Simulation summary

With CHGNet 0.3.0 (machine-learned potential), we obtain for alpha-cristobalite-like CO2 (P41212) an elastic stiffness constant C44 of 127.0 GPa, a Poisson's ratio (Voigt–Reuss–Hill average) of 0.134, a polycrystalline P-wave velocity of 8.563 km s⁻¹, a shear sound speed (polycrystalline) of 5.566 km s⁻¹ and an elastic Debye temperature θD of 915.8 K. Measurements on CO2 (Pa-3) find a Poisson's ratio of 0.26 (80 K), a longitudinal speed of sound of 2.9 km/s (80 K, sound velocity measurement by Yamashita and Kato) and a transverse speed of sound of 1.65 km/s (80 K, sound velocity measurement by Yamashita and Kato). Measurements on CO2 (solid, Pa-3) find a Debye temperature of 140 K (calorimetric, from low-temperature heat capacity). With PET-MAD-S 1.6 (machine-learned potential), we obtain for MgCu2SnTe4 (I-4) an elastic stiffness constant C44 of 25.40 GPa, a Poisson's ratio (Voigt–Reuss–Hill average) of 0.335, a polycrystalline P-wave velocity of 3.545 km s⁻¹, a shear sound speed (polycrystalline) of 1.766 km s⁻¹ and an elastic Debye temperature θD of 189.8 K. Calculations on Co3Fe (Pm-3m) with DFT-PBEsol yield an elastic stiffness constant C44 of 147.3 GPa, a largest local spin magnetic moment μ_spin of 2.529 μ_B, a Poisson's ratio (Voigt–Reuss–Hill average) of 0.307, a polycrystalline P-wave velocity of 6.284 km s⁻¹, a shear sound speed (polycrystalline) of 3.318 km s⁻¹ and an elastic Debye temperature θD of 502.7 K. Calculations on NbW₂Al (Fm3̄m, cubic) with DFT-PBE yield an elastic stiffness constant C44 of 114.8 GPa, a Drude plasma energy ħω_p averaged over directions of 5.710 eV, a (ρλ)_avg over directions of 7.332 10⁻¹⁶ Ω m² and a Poisson's ratio (Voigt–Reuss–Hill average) of 0.400. Calculations on fluorite-type PtAl2 (Fm-3m) with DFT-PBEsol yield an elastic stiffness constant C44 of 46.55 GPa. With MACE-MPA-0 (machine-learned potential), we obtain for Cr₃ReSi₄ (R3, rhombohedral) an elastic stiffness constant C44 of 129.9 GPa. With EAM (force field), we obtain for CoPdPt (P3m1, trigonal) an elastic stiffness constant C44 of 61.69 GPa, a Poisson's ratio (Voigt–Reuss–Hill average) of 0.366, a polycrystalline P-wave velocity of 4.768 km s⁻¹, a shear sound speed (polycrystalline) of 2.190 km s⁻¹ and an elastic Debye temperature θD of 307.5 K. Calculations on GaAl₂BN₄ (P6̄m2, hexagonal) with MACE-MPA-0+D3(BJ) (machine-learned potential) (remark: doubtful: it relaxed to a cell whose proportions differ from the given one's by over 8%) yield an elastic stiffness constant C44 of 19.13 GPa and a Poisson's ratio (Voigt–Reuss–Hill average) of 0.374. Calculations on Ta₂WRu₉ (P4/mmm, tetragonal) with SevenNet-0 (machine-learned potential) yield an elastic stiffness constant C44 of 45.81 GPa. With MACE-MPA-0 (machine-learned potential), we obtain for K2Sb2TiS6 (P-3) an elastic stiffness constant C44 of 8.02 GPa. With PET-OMat-S (machine-learned potential), we obtain for Sn2SSe (R-3m) an elastic stiffness constant C44 of 39.61 GPa, a Poisson's ratio (Voigt–Reuss–Hill average) of 0.304, a polycrystalline P-wave velocity of 3.841 km s⁻¹, a shear sound speed (polycrystalline) of 2.039 km s⁻¹ and an elastic Debye temperature θD of 227.9 K. Calculations on Li₃Cd (Fm3̄m, cubic) (keeping the Li₃Au lattice) with PBE+D4 yield an elastic stiffness constant C44 of 28.60 GPa and a Poisson's ratio (Voigt–Reuss–Hill average) of 0.363.